Calculated properties

MACE-MPA-0 (machine-learned potential) gives ZnCdGe2P3As (P1) a bulk modulus B0 of 68 GPa.
DD-r²SCANH gives ordered AlAs0.4P0.6 (#160) (+0.75% biaxial strain parallel to (0001)) a calculated minimum direct band gap of 3.293 eV.
HSE gives AlCaCu (#129) (remark: without LO-TO splitting) a top zone-centre optical mode of 272 cm⁻¹.
When unstrained HgSe (F-43m) is measured, the highest zone-centre phonon is 133 cm⁻¹ (90 K, Raman scattering). PET-OMAD-S+D3(BJ) (machine-learned potential) gives HgSe (Pnma) (-2.25% biaxial strain in the (100) plane) (remark: doubtful: it relaxed to a cell whose proportions differ from the given one's by over 8%; without LO-TO splitting) a top zone-centre optical mode of 200 cm⁻¹.
r²SCAN predicts that BrF6Rb (#166) (-1.5% biaxial strain parallel to (10-10)) has a mean atomic volume of 16 A^3/atom.
PET-OMat-S (machine-learned potential) gives Cu4PtTi (#216) a Hill-averaged shear modulus GH of 61.59 GPa, a polycrystalline Young's modulus (Hill) of 163.7 GPa, an elastic constant C11 of 246.0 GPa, an elastic constant C12 of 115.9 GPa, an elastic constant C44 of 59.40 GPa and a Hill-averaged Poisson ratio of 0.329.
HSE gives Al3MoRu4 (#123) a ΔEf of -0.8 eV atom⁻¹.
r²SCAN+D3(BJ) gives Ge5SiW3 (#5) ([001]–[010] shear strain: +5.4%) an energy relative to the unstrained structure of 15.26 meV atom⁻¹ and a shearing stress (τ) of 6.224 GPa.
HSE gives NbPt3 (#194) (at the lattice parameters of NbIr3) a calculated energy band gap of 0.0 eV.
In experiments on unstrained HfSe2 (P-3m1), the band gap is 1.1 eV. PBE0 gives 1T-HfSe2 (#164) (uniaxial strain ∥ [11-20]: -0.8%) a calculated energy band gap of 1.9 eV.
MACE-MPA-0 (machine-learned potential) predicts that Mg2Cd3S4Se (R3m) has a Hill-averaged shear modulus GH of 15.09 GPa, a polycrystalline Young's modulus (Hill) of 41.12 GPa, an elastic constant C11 of 76.68 GPa, an elastic constant C12 of 39.70 GPa, an elastic constant C13 of 33.56 GPa and an elastic constant C33 of 83.09 GPa.
GGA-PBEsol gives AlNaS2 (#166) a ΔEf of -1.2 eV atom⁻¹.
AM05 gives AlLa6SiZn4 (#139) (remark: doubtful: it includes the strain energy of another functional's geometry) a ΔEf of -0.3 eV atom⁻¹.
SevenNet-l3i5 (machine-learned potential) predicts that CuIr4Sn4Zn (#12) has an isotropic aggregate VS of 1.566 km s⁻¹ and an elastic Debye temperature θD of 199.1 K.
AM05 predicts that Ti3Zn2Ga (P4/mmm) (+0.75% biaxial strain in the (001) plane) has a mean atomic volume of 15 A^3/atom.
HSE gives AlCu6Mg (#187) (remark: doubtful: it includes the strain energy of another functional's geometry) a ΔEf of -0.1 eV atom⁻¹.
PET-OMat-S (machine-learned potential) gives HgK2Se4Si (#121) a lowest Γ-point phonon frequency excluding acoustic modes (imaginary reported as negative) of 35.40 cm⁻¹.
r²SCAN predicts that ordered Ga0.4Al0.6P0.6Sb0.4 (#160) has a lowest Γ-point phonon frequency excluding acoustic modes (imaginary reported as negative) of 41.37 cm⁻¹.
WC gives MgTiCuZn (F-43m) a calculated energy band gap of 0.0 eV.
r²SCAN predicts that CuInSn (#129) has a mean atomic volume of 21 A^3/atom.
GGA-PBEsol predicts that CaMgSn (#62) has an elastic Debye temperature θD of 312.0 K.
AM05 predicts that AuCa2Ni2 (#71) has a ΔEf of -0.3 eV atom⁻¹.
HSEsol gives AsBr2ISr3 (#123) a mean atomic volume of 35 A^3/atom.
vdW-DF2 predicts that Mg4SbSn (#123) (remark: doubtful) has a density of electronic states g(E) within roughly 0.2 eV on either side of the Fermi level of 0.435 states/eV per atom.